Within r2SCAN, monoclinic YScAl2N4 (space group C2/m, No. 12) (+2.4% (010) biaxial strain, out-of-plane dimension fixed) (remark: without LO-TO splitting) is found to have a maximum zone-center phonon frequency (no LO-TO splitting) of 662 cm^-1. cubic CaSn3Se4 (space group Pm-3m, No. 221) was studied in HSE06 (remark: doubtful), where its ΔH_mix relative to SnSe (Fm-3m) and CaSe (Fm-3m) equals 0.157 meV atom⁻¹. orthorhombic Cs2ZnI3Cl (space group Immm, No. 71) was studied in PBEsol, where its mean atomic volume equals 39.1 Å³ per atom. monoclinic Pb3SSe2 (space group C2/m, No. 12) was studied in PET-OMat-S (machine-learned potential) (remark: without LO-TO splitting), where its maximum zone-center phonon frequency (no LO-TO splitting) equals 193 cm^-1. Y2NiGe (space group Amm2) was studied in PET-OMat-S (machine-learned potential) (remark: without LO-TO splitting), where its maximum zone-center phonon frequency (no LO-TO splitting) equals 203 cm^-1. Within HSE12s, hexagonal V4NiGaC2 (space group P-6m2, No. 187) is found to have a mean atomic volume of 10.9 Å³ per atom. Within LDA, Li3AgSr4As4 (space group I-42m) is found to have a calculated bandgap of 0.54 eV. Within PET-OMat-S (machine-learned potential), orthorhombic HfPSe (space group Immm, No. 71) is found to have an E_f of -1.07 eV atom⁻¹. hexagonal LuCd2 (space group P6/mmm, No. 191) was studied in PBEsol, where its E_f equals -0.29 eV atom⁻¹. Within MACE-MPA-0 (machine-learned potential), MgTiGa6 (space group P4/mmm) is found to have a mean atomic volume of 17.0 Å³ per atom. Within r2SCAN, stannite-type Cu2ZnGeTe4 (-1.5% [100] uniaxial strain) is found to have a mean atomic volume of 27.1 Å³ per atom. Within HSE06, tetragonal TiGeO4 (space group I-4m2, No. 119) (1/1 superlattice) is found to have a calculated bandgap of 4.03 eV. Within r2SCAN, trigonal InCdGaF6 (space group P312, No. 149) is found to have an E_f of -2.49 eV atom⁻¹. tetragonal MgAlIn2 (space group I-4m2, No. 119) (+1.5% isotropic strain within the (001) plane) was studied in LAK (remark: doubtful), where its elastic strain energy equals 1.862 meV atom⁻¹. tetragonal TiIrRuGe (space group I-4m2, No. 119) was studied in PBEsol, where its E_f equals -0.64 eV atom⁻¹. Cu2HgGeSe2Te2 (space group Fmm2) was studied in PET-OMAD-S (machine-learned potential) (remark: without LO-TO splitting), where its maximum zone-center phonon frequency (no LO-TO splitting) equals 234 cm^-1. orthorhombic SiC (space group Cmmm, No. 65) (at p = 9 GPa) was studied in PET-MAD-S 1.6+D3(BJ) (machine-learned potential) (remark: doubtful: it relaxed to a cell whose proportions differ from the given one's by over 8%), where its mean atomic volume equals 12.6 Å³ per atom. Experimentally, SiC (27-layer polytype, R3m) at ambient pressure has a volume of 10.34 Å³/atom (diffraction). Within EV93, rhombohedral ZrS2 (space group R-3m, No. 166) is found to have a calculated minimum direct band gap of 1.702 eV. Within PBEsol, orthorhombic Pt2CuGe (space group Cmmm, No. 65) is found to have a B0 of 206 GPa. orthorhombic ordered In0.25Al0.75P0.75As0.25 (space group Pmm2, No. 25) (+1.5% (001) biaxial strain, out-of-plane dimension fixed) was studied in PBEsol, where its elastic strain energy equals 5.285 meV atom⁻¹ and its mean in-plane normal stress in the tension-positive convention equals 2.467 GPa. Within r2SCAN, orthorhombic TiNb2CoIr2Al6 (space group Cmmm, No. 65) is found to have a mean atomic volume of 14.6 Å³ per atom. Within HSE12, A15 V3Sn (+1% isotropic strain within the (001) plane) is found to have a mean atomic volume of 14.9 Å³ per atom. When unstrained V3Sn (Pm-3n) is measured, the volume is 15.35 Å³/atom (diffraction). tetragonal ordered Cs0.5Rb0.5SrP (space group P4mm, No. 99) was studied in PBEsol (remark: without LO-TO splitting), where its maximum zone-center phonon frequency (no LO-TO splitting) equals 199 cm^-1. hexagonal Sc2AuZnSi2 (space group P-6m2, No. 187) was studied in SevenNet-0 (machine-learned potential) (remark: without LO-TO splitting), where its maximum zone-center phonon frequency (no LO-TO splitting) equals 329 cm^-1.